Simulation summary

Compound, Symmetry, Theory, V/N [Å³ per atom], measured
α-Zn3V2O8, -, r2SCAN, 11, -
Li2HgBeF6, "C2, no. 5", r2SCAN, 13, -
Ti2NiH4, "I4/mmm, no. 139", PBE, 7, -
BaCrS2Br, "P4/mmm, no. 123", r2SCAN+rVV10, 23, -
NaSn2P2, "R-3m, no. 166", r2SCAN, 24, -
K3AgCl4, "R3m, no. 160", r2SCAN, 30, -
ScHfC2, "R-3m, no. 166", r2SCAN, 13, -
RhIr3Al4, "P4/mmm, no. 123", r2SCAN, 13, -
BaBr2, "Pbca, no. 61", r2SCAN+rVV10, 37, BaBr2 (Pnma): volume = 33.90 Å³/atom (diffraction)
SrZnIn, "P6_3/mmc, no. 194", r2SCAN, 27, -
ScAuSb2, "P-3m1, no. 164", r2SCAN+rVV10, 24, -
PbHfO3, "R3m, no. 160", r2SCAN, 14, "PbHfO3 (Pbam): volume = 14.10 Å³/atom (100 K, diffraction)"